{"compound": "AgIn3Sb2Te2", "space_group": "#115", "method": "Boltzmann equation in the hybrid HSE06", "share of the lattice thermal conductivity that is tunnelling between modes at 300 K by the Boltzmann equation in HSE06 [%]": 2.09, "mean width of the phonons, as a share of their frequency, in HSE06 at 300 K [%]": 2.5}
{"compound": "Gd3InN", "space_group": "Pm-3m", "method": "r2SCAN, with independent particles", "film's extinction coefficient k at 193 nm": 1.80, "film's refractive index n at 193 nm": 1.40, "thickness for an optical density of 3 at 193 nm [nm]": 61}
{"compound": "ordered Sr0.75Ca0.25O", "space_group": "#44", "method": "HSE06", "calculated least direct gap [eV]": 4.07}
{"compound": "1T-TiSe2", "space_group": "P-3m1", "method": "r2SCAN+D4, from the optical spectrum", "plasma energy of the free electrons [eV]": 1.56, "measured": "plasma energy 0.992 eV (single crystal, in the basal plane, 300 K, Drude-Lorentz fit to infrared reflectance)"}